Calculated properties

At the r2SCAN meta-GGA level, a (118) slab of Ba$_2$Fe$_2$OS$_2$F$_2$ (space group I4/mmm, tetragonal) shows a surface energy of 0.68 J/m2.
According to r2SCAN meta-GGA, Mg$_{56}$Si$_7$N$_{48}$Te (space group F222, orthorhombic) has an energy of formation of -0.88 eV/atom.
According to r2SCAN meta-GGA, monoclinic lithium metazirconate (NSP calculation) has a volume of 10.1 Å³/atom.
According to HSE06 hybrid DFT, Mg$_2$Ge$_3$O$_8$ (space group P4$_3$32, cubic) has a volume of 10.8 Å³/atom.
According to r2SCAN+U, CrAsO4 (space group Pnma) has an elongation of the equilibrium shape of 1.15, a flatness of the equilibrium shape of 1.27, a share of the equilibrium shape on its main form of face of 30 %, a mean surface energy of the equilibrium shape of 1.13 J/m² and a formation energy of a 5 nm particle of -1.714 eV per atom.
At the derived from a search for surface states (r2SCAN) level, Al4SiC4 (space group Pnma) (remark: may differ on a face or cut of like energy) shows a share of the crystal's semilocal gap that the face keeps of 0.00 %.
At the the study of doping limits (r2SCAN+rVV10, against HSE06's band edges) level, CdSb$_4$Te$_7$ (space group P-3m1, trigonal) shows a n-type doping limit below the conduction-band bottom of 0.38 eV and a p-type doping limit above the valence-band top of 0.10 eV.
At the DFT-LDA level, a (10-12) slab of Sc$_2$GaTe (space group P6$_3$/mmc, hexagonal) shows a work function of 3.37 eV.
At the r2SCAN meta-GGA level, the (010) surface of Er2(SeO3)3 (space group P-1) shows a surface energy of 0.44 J/m2.
According to G0W0 with spin-orbit coupling, Ge$_4$SiS$_6$ (space group Cc, monoclinic) has a calculated band gap of 2.42 eV.
At the HSE06+MBD-FI (on r2SCAN+rVV10's structures, with its gain from restacking) level, Ta$_3$Te$_4$Se$_2$ (space group C2/m, monoclinic) (scheme: MBD-FI, parts: layers) shows an exfoliation energy in HSE06+MBD-FI of 25.75 meV/Å².
At the r2SCAN+rVV10 level, CuZn$_2$GaS$_4$ (space group I-42m, tetragonal) shows a volume of 18.9 Å³/atom. Experiment gives it a volume of 19.03 Å³/atom (299 K, diffraction).